Calculated properties

compound; symmetry; system; method; remark; result; lab value
GeSSe; Cc; Sb(Se) center, 8.33% Sb-doped; HSE06@PBE; doubtful; calculated largest energy gap near the Fermi level 0.975 eV; -
Sn3S5Se; P3m1; -; DFT (LDA); doubtful: the k-points may have missed a band edge, or a crossing of bands; "calculated largest energy gap near the Fermi level 0.714 eV; calculated electronic gap between occupied and empty levels 0.714 eV"; -
wurtzite AlAs; P63mc; -; DFT (PBE); -; "calculated largest energy gap near the Fermi level 1.671 eV; calculated electronic gap between occupied and empty levels 1.671 eV"; AlAs (F-43m): band gap 2.17 eV (298 K)
NaGe2N3; Cmc21; Si(N) center (4-fold site), substituted fraction x = 1/18; DFT (PBE); -; "calculated largest energy gap near the Fermi level 0.837 eV; calculated electronic gap between occupied and empty levels 0.837 eV"; -
bütschliite K2CaC2O6; -; -; DFT (PBE); -; "calculated largest energy gap near the Fermi level 4.372 eV; calculated electronic gap between occupied and empty levels 4.372 eV"; -
CdHgTe2; P1; Vac(Hg)⁰ center (2-fold site), 24-atom host supercell; DFT (PBEsol); -; "calculated largest energy gap near the Fermi level 0.627 eV; calculated electronic gap between occupied and empty levels 0.627 eV"; -
Mg3ZnO4; Pm-3m; -; HSEsol; -; "calculated largest energy gap near the Fermi level 3.848 eV; calculated electronic gap between occupied and empty levels 3.848 eV"; -
T2-MgAl2C2; P-3m1; -; hybrid DFT (HSE06); -; "calculated largest energy gap near the Fermi level 2.517 eV; calculated electronic gap between occupied and empty levels 2.517 eV"; -
MoSSe; P-6m2; Se(Mo)⁰ center (next to 6 S), 24-atom simulation cell, +0.8% equibiaxial strain parallel to (0001); GFN1-xTB (tight binding); -; "calculated largest energy gap near the Fermi level 0.455 eV; calculated electronic gap between occupied and empty levels 0.000 eV"; MoSSe (P3m1): optical gap 1.68 eV (film, 1 layer, photoluminescence)
LaYAl2O6; R32; Sn substituting for Al, 1 in 8; PBEsol0; -; "calculated largest energy gap near the Fermi level 3.645 eV; calculated electronic gap between occupied and empty levels 2.005 eV; M_tot per cell 1 μ_B; highest spin moment of any atom 0.146 μ_B"; -
Hf3S5Se; P3m1; -; r²SCAN+D3(BJ); -; "calculated largest energy gap near the Fermi level 0.919 eV; calculated electronic gap between occupied and empty levels 0.919 eV"; Hf3S5Se (alloy, P-3m1): band gap 1.73 eV (300 K, optical absorption edge)
In2AlP3; P3m1; -; PBE0@PBE; -; "calculated largest energy gap near the Fermi level 2.477 eV; calculated electronic gap between occupied and empty levels 2.477 eV"; -